DFT results

| Compound | Space group | Case | Method | Remark | Result | measured |
|---|---|---|---|---|---|---|
| K2NiH4 | I4/mmm | - | AM05 | - | calculated electronic band gap 0.00 eV | - |
| RhCu7 | P2/m | - | PET-OMat-S (machine-learned potential) | - | formation energy 0.02 eV atom⁻¹ | - |
| Ge2H6O2Te | Cmcm | - | PBEsol+D3(BJ) | - | CBM effective mass 0.52 m_e | - |
| MgBi2O6 | P-42_1m | - | r2SCAN | - | G_VRH 57.59 GPa; Hill Young's modulus E_H 150.7 GPa; C11 163.7 GPa; C12 118.6 GPa; C13 93.74 GPa; C33 252.9 GPa | - |
| Sc3NiGa3Ge2 | P-62m | - | LDA | - | average DOS within approximately ±0.2 eV of the Fermi level 0.511 states/eV per atom | - |
| ZrTi4O10 | P-3m1 | - | HISS | - | calculated electronic band gap 4.71 eV | Ti0.8Zr0.2O2 (I41/amd): band gap 3.29 eV (nanostructure, UV/vis spectroscopy) |
| Pt2Ge | P6_3/mmc | - | r2SCAN | - | ρ_calc 16.30 g/cm³; average nearest-neighbor distance ⟨d_NN⟩ 2.564 angstrom; unit-cell parameter a 4.173 angstrom; cell length c 6.252 angstrom; mean distance between the Pt site and its first-shell neighbors 2.857 angstrom | - |
| Y2C3N6 | C2/m | -2.4% isotropic strain within the (001) plane | PBEsol | doubtful | reciprocal of the direction-averaged inverse hole effective mass 1.446 m_e | - |
| Sr2TeI2 | P-3m1 | - | HSE06+D3(BJ) | - | photon energy at which the absorption coefficient reaches 10 μm⁻¹ 4.181 eV; reflectance at 589 nm 12.48 %; refractive index at 589 nm 2.092; extinction coefficient κ (λ = 589 nm) 0.000; refractive index at 193 nm 2.494; extinction coefficient κ (λ = 193 nm) 1.397 | - |
| MgInBr3 | Pnma | - | r2SCAN+rVV10 | doubtful: it includes the strain energy of another functional's geometry | formation energy -1.50 eV atom⁻¹ | - |
| Ta8Re | I4/mmm | - | SevenNet-l3i5 (machine-learned potential) | - | C44 21.59 GPa; Poisson's ratio (Voigt–Reuss–Hill average) 0.440; longitudinal wave speed c_L in a polycrystal 3.874 km/s; v_t (polycrystal) 1.268 km/s; θ_D from elastic constants 164.1 K | - |
| Zr5Se4 | I4/m | uniaxial [110] strain of +2%, laterally clamped | r2SCAN | - | average nearest-neighbor distance ⟨d_NN⟩ 2.780 angstrom; shortest Se–X distance (X in the first shell) 2.761 angstrom; maximum first-shell Se–neighbour separation r_max 2.892 angstrom | - |
| Hf6CdBi2 | P-62m | - | HSE06 | - | mean atomic volume 22.7 Å^3/atom | - |
| C5H5FBrN | P2_1/m | at a pressure of 6 GPa | HSE06+BSE | - | ground-state direct-exciton binding energy 0.613 eV; n at 589 nm including e–h interaction 2.207 | - |
| ordered Y3Sc0.5In0.5N4 | P2/m | -1% isotropic strain within the (100) plane | r2SCAN | - | unit-cell parameter a 5.962 angstrom; b lattice parameter 3.381 angstrom; cell length c 11.13 angstrom; ρ_calc 6.046 g/cm³; average nearest-neighbor distance ⟨d_NN⟩ 2.375 angstrom; shortest Sc–X distance (X in the first shell) 2.310 angstrom | - |
| Na3ScCl6 | R3 | at the lattice parameters of Na3LuCl6 | r2SCAN | doubtful | reciprocal of the direction-averaged inverse hole effective mass 5.697 m_e | - |